DFT results

DFT (PBE) gives HfZrO4 (space group P-4m2) (-1.2% biaxial strain in the (001) plane) an a-axis length of 3.568 Å, a c of 5.290 Å, a ρ of 8.227 g/cm^3, a nearest-neighbor distance averaged over all atoms of 2.064 Å, a shortest Zr nearest-neighbour distance of 2.067 Å and a d_max from Zr to its first coordination shell of 2.067 Å.
Experiment gives CaNi12B6 (R-3m) a = 9.528, c = 7.407 Å (diffraction). DFT (PBE) gives CaNi12B6 (calcium nickel boride) (space group R-3m) an a-axis length of 9.505 Å and a c of 7.379 Å.
DFT (PBEsol) gives Ba2ZrTiO6 (barium zirconium titanium oxide) (space group P4/mmm) (+1.6% strain applied along the [001] axis) an a-axis length of 4.085 Å, a c of 8.259 Å, a ρ of 6.141 g/cm^3, a nearest-neighbor distance averaged over all atoms of 2.179 Å, a shortest Zr nearest-neighbour distance of 2.043 Å and a d_max from Zr to its first coordination shell of 2.164 Å.
DFT (PBEsol) gives ZnCd3S4 (zinc cadmium sulfide) (space group Cm) (+3% strain applied along the [001] axis) an a-axis length of 14.93 Å, a lattice parameter b of 3.966 Å, a c of 7.200 Å, a ρ of 4.715 g/cm^3, a nearest-neighbor distance averaged over all atoms of 2.428 Å and a shortest S nearest-neighbour distance of 2.347 Å.
DFT (PBE) gives Si2CGe (space group Cm) an a-axis length of 11.51 Å, a lattice parameter b of 3.444 Å, a c of 6.248 Å, a ρ of 3.828 g/cm^3, a nearest-neighbor distance averaged over all atoms of 2.042 Å and a conventional unit cell angle β of 99.53 deg.
DFT (PBE) gives In5AlP6 (space group Pm) (+2% biaxial strain in the (001) plane) an a-axis length of 7.343 Å, a lattice parameter b of 4.241 Å, a c of 10.08 Å, a ρ of 4.164 g/cm^3, a nearest-neighbor distance averaged over all atoms of 2.529 Å and a shortest In nearest-neighbour distance of 2.564 Å.
Experimentally, HfCo (Pm-3m) has a = 3.165 Å (primitive cubic, powder, mechanically alloyed). DFT (PBEsol) predicts that B2 HfCo (space group Pm-3m) (remark: not the ground state) has an a-axis length of 3.111 Å, a ρ of 13.10 g/cm^3, a nearest-neighbor distance averaged over all atoms of 2.694 Å, a shortest Co nearest-neighbour distance of 2.694 Å and a d_max from Co to its first coordination shell of 2.694 Å.
Measurements on Fe (bcc, Im-3m) find a density of 7.874 g/cm³ (293 K). DFT (PBE) gives iron (space group I4/mmm) an a-axis length of 2.417 Å, a c of 3.684 Å, a ρ of 8.615 g/cm^3, a nearest-neighbor distance averaged over all atoms of 2.417 Å, a shortest Fe nearest-neighbour distance of 2.417 Å and a d_max from Fe to its first coordination shell of 2.513 Å.
DFT (PBEsol) gives CaZn4Cu intermetallic (space group Cmmm) (under biaxial strain of -0.75% in the (001) plane) an a-axis length of 5.228 Å, a lattice parameter b of 8.908 Å, a c of 4.154 Å, a ρ of 6.268 g/cm^3, a nearest-neighbor distance averaged over all atoms of 2.613 Å and a shortest Ca nearest-neighbour distance of 2.972 Å.
DFT (PBE) gives GeSi2N4 (space group Pm) (under biaxial strain of +0.75% in the (100) plane) an a-axis length of 7.772 Å, a lattice parameter b of 3.010 Å, a c of 7.878 Å, a ρ of 3.847 g/cm^3, a nearest-neighbor distance averaged over all atoms of 1.762 Å and a shortest Ge nearest-neighbour distance of 1.826 Å.
Experiment gives Y2Co3Al9 (Cmcm) a = 12.74, b = 7.463, c = 9.321 Å (diffraction, on the paper's own axes). DFT (PBE) gives Y2Co3Al9 intermetallic (space group Cmcm) an a-axis length of 12.73 Å, a lattice parameter b of 7.461 Å and a c of 9.326 Å.
In the lab, GeS (Pnma) shows a = 10.481, b = 3.646, c = 4.299 Å (diffraction, on the paper's own axes) and a density of 4.24 g/cm³ (single crystal, 298 K). rev-vdW-DF2 predicts that orthorhombic GeS (space group Pnma) has an a-axis length of 10.56 Å, a lattice parameter b of 3.685 Å, a c of 4.277 Å, a ρ of 4.176 g/cm^3, a nearest-neighbor distance averaged over all atoms of 2.460 Å and a shortest Ge–X distance (X any atom) of 2.460 Å.
Experimentally, Pt2Si (I4/mmm) has a = 3.933, c = 5.91 Å (α, ZrH2 type, at 34 at.% Si) and a density of 15.196 g/cm³ (α, ZrH2 type, at 34 at.% Si, X-ray density). DFT (PBE) gives α-diplatinum silicide an a-axis length of 3.965 Å, a c of 6.010 Å, a ρ of 14.70 g/cm^3, a nearest-neighbor distance averaged over all atoms of 2.488 Å, a shortest Pt nearest-neighbour distance of 2.488 Å and a d_max from Pt to its first coordination shell of 3.005 Å.
DFT (PBEsol) predicts that SmCo2Al3 intermetallic (space group P6/mmm) (under biaxial strain of +1% in the (0001) plane) has an a-axis length of 5.436 Å, a c of 3.739 Å, a ρ of 6.059 g/cm^3, a nearest-neighbor distance averaged over all atoms of 2.557 Å, a shortest Co nearest-neighbour distance of 2.441 Å and a d_max from Co to its first coordination shell of 2.441 Å.
DFT (PBE) gives InAl3P2As2 (space group Pm) an a-axis length of 7.003 Å, a lattice parameter b of 4.045 Å, a c of 7.023 Å, a ρ of 3.605 g/cm^3, a nearest-neighbor distance averaged over all atoms of 2.447 Å and a conventional unit cell angle β of 109.4 deg.
DFT (PBE) predicts that VCo4Ni3Al18 intermetallic (space group Cm) has an a-axis length of 12.27 Å, a lattice parameter b of 4.053 Å, a c of 15.52 Å and a conventional unit cell angle β of 106.0 deg.
DFT (PBE) predicts that Ni2CuSn intermetallic (space group F-43m) (external pressure of 4 GPa) has an a-axis length of 5.953 Å, a ρ of 9.434 g/cm^3, a nearest-neighbor distance averaged over all atoms of 2.578 Å, a shortest Ni nearest-neighbour distance of 2.578 Å, a d_max from Ni to its first coordination shell of 2.578 Å and a relative volume variation of -2.552 %.
DFT (PBEsol) predicts that HfTiGe2 (hafnium titanium germanide) (space group Pmma) (under biaxial strain of +1% in the (001) plane) has an a-axis length of 7.654 Å, a lattice parameter b of 3.832 Å, a c of 4.652 Å, a ρ of 9.046 g/cm^3, a nearest-neighbor distance averaged over all atoms of 2.708 Å and a shortest Hf nearest-neighbour distance of 2.708 Å.
PBE+U gives Li2FeCrF7 (space group Imm2) an a-axis length of 7.443 Å, a lattice parameter b of 10.80 Å and a c of 6.979 Å.
DFT (PBE) predicts that Cd2TiGeO6 (space group R3) (-1% biaxial strain in the (0001) plane) has an a-axis length of 5.207 Å, a c of 15.24 Å, a ρ of 6.146 g/cm^3, a nearest-neighbor distance averaged over all atoms of 1.967 Å, a shortest Ti nearest-neighbour distance of 1.916 Å and a d_max from Ti to its first coordination shell of 2.056 Å.
DFT (PBE) gives Ti3MoN2 (space group Imm2) an a-axis length of 4.167 Å, a lattice parameter b of 4.190 Å, a c of 8.635 Å, a ρ of 5.894 g/cm^3, a nearest-neighbor distance averaged over all atoms of 2.028 Å and a shortest Mo nearest-neighbour distance of 2.061 Å.
DFT (PBE) predicts that ZrFeSi2 (space group Immm) has an a-axis length of 5.169 Å, a lattice parameter b of 7.744 Å and a c of 17.12 Å.
r2SCAN meta-GGA gives Sr3ZrHfTiO9 (space group Amm2) (under biaxial strain of +0.75% in the (100) plane) an a-axis length of 4.047 Å, a lattice parameter b of 5.776 Å, a c of 17.38 Å, a ρ of 5.923 g/cm^3, a nearest-neighbor distance averaged over all atoms of 2.138 Å and a shortest Ti nearest-neighbour distance of 1.948 Å.
PBE+D3(BJ) gives In4Te2SeS (space group P3m1) (+1% strain applied along the [11-20] axis) an a-axis length of 4.149 Å, a c of 16.65 Å, a ρ of 5.490 g/cm^3, a nearest-neighbor distance averaged over all atoms of 2.715 Å, a shortest Te nearest-neighbour distance of 2.811 Å and a d_max from Te to its first coordination shell of 2.817 Å.
r2SCAN meta-GGA predicts that GaSbP2 (space group P-4m2) (external pressure of 1.5 GPa) has an a-axis length of 3.870 Å, a c of 6.423 Å, a ρ of 4.375 g/cm^3, a nearest-neighbor distance averaged over all atoms of 2.439 Å and an average of the 4 shortest interatomic distances from the Sb site of 2.691 Å.
DFT (PBE) predicts that CdZn3S2Te2 (space group P-4m2) (under biaxial strain of -0.8% in the (001) plane) has an a-axis length of 4.153 Å, a c of 11.96 Å, a ρ of 5.055 g/cm^3, a nearest-neighbor distance averaged over all atoms of 2.519 Å, a shortest S nearest-neighbour distance of 2.414 Å and a d_max from S to its first coordination shell of 2.423 Å.
DFT (PBE) gives calcium magnesium oxide (space group P4/mmm) an a-axis length of 3.254 Å, a c of 4.595 Å, a ρ of 3.289 g/cm^3 and a nearest-neighbor distance averaged over all atoms of 2.298 Å.
DFT (PBEsol) predicts that Rb4TiPtF12 (rubidium titanium platinum fluoride) (space group P-3m1) has an a-axis length of 5.911 Å, a c of 9.569 Å, a ρ of 4.661 g/cm^3 and a nearest-neighbor distance averaged over all atoms of 2.145 Å.
DFT (PBEsol) predicts that Cd2ZnTe3 (cadmium zinc telluride) (space group Cmc2_1) has an a-axis length of 4.468 Å, a lattice parameter b of 23.34 Å, a c of 7.365 Å, a ρ of 5.820 g/cm^3, a nearest-neighbor distance averaged over all atoms of 2.692 Å and a shortest Zn nearest-neighbour distance of 2.626 Å.
DFT (PBEsol) gives LuScMn2O6 (lutetium scandium manganese oxide) (space group P-3m1) an a-axis length of 3.407 Å, a c of 11.24 Å, a ρ of 6.255 g/cm^3 and a nearest-neighbor distance averaged over all atoms of 1.955 Å.
In experiments on MgSO4 (Cmcm), a = 5.169, b = 7.868, c = 6.467 Å (4 K, diffraction, on the paper's own axes) and the density is 2.96 g/cm³ (orthorhombic). r2SCAN meta-GGA gives MgSO4 (space group Cmcm) an a-axis length of 5.171 Å, a lattice parameter b of 7.874 Å, a c of 6.426 Å, a ρ of 3.055 g/cm^3, a nearest-neighbor distance averaged over all atoms of 1.558 Å and a shortest Mg nearest-neighbour distance of 2.003 Å.
DFT (PBEsol) predicts that WVSn2S8 (tungsten vanadium tin sulfide) (space group C2/m) (+0.75% strain applied along the [010] axis) has an a-axis length of 12.26 Å, a lattice parameter b of 7.646 Å, a c of 6.519 Å, a ρ of 4.631 g/cm^3, a nearest-neighbor distance averaged over all atoms of 2.395 Å and a shortest Sn nearest-neighbour distance of 2.601 Å.